First-principles data

When MnNa2Cl4 in Pbam, no. 55 is calculated with GGA-PBE, the magnetic moment is 0.00 μB/atom.
In the lab, CaSnO3 (Pnma) shows a volume of 12.42 Å³/atom (diffraction). We ran r²SCAN on perovskite calcium metastannate and found that its mean atomic volume is 12.4 A^3/atom.